First-principles data

When Ba3SnO (Pm-3m) (on the lattice of Sr3SnO) is calculated with HSE06 (remark: without LO-TO splitting), the top zone-centre optical mode is 244 cm^-1. When HP1-SiS2 (P21/c) (at 8 GPa) is calculated with rVV10 (remark: without LO-TO splitting), the top zone-centre optical mode is 592 cm^-1. As measured, SiS2 (bulk chain structure of edge-sharing tetrahedra, Ibam) at ambient pressure has a highest zone-centre phonon of 630 cm⁻¹ (Raman).